Simulation summary

We ran DFT-PBEsol on B2 KCl [Pm-3m] and found that its volume per atom is 26 Å³/atom. In the lab, KCl (Fm-3m) shows a volume of 31.08 Å³/atom (298 K, diffraction). When Ru7Co [P4/mmm] (+1.6% uniaxial strain along [001]) is calculated with DFT-PBEsol, the D(E) averaged from about 0.2 eV below to about 0.2 eV above EF is 1.128 states/eV per atom, the energy relative to the unstrained structure is 3.861 meV atom⁻¹ and the uniaxial tensile stress (negative in compression) is 6.025 GPa. We ran HSE06@PBE on pyrite-type CdSe₂ [Pa3̄] and found that its theoretical direct band gap is 1.620 eV. We ran DFT-PBEsol on TlNaI₂ [P4/mmm] and found that its hole conductivity effective mass (directional harmonic mean) is 0.567 m_e.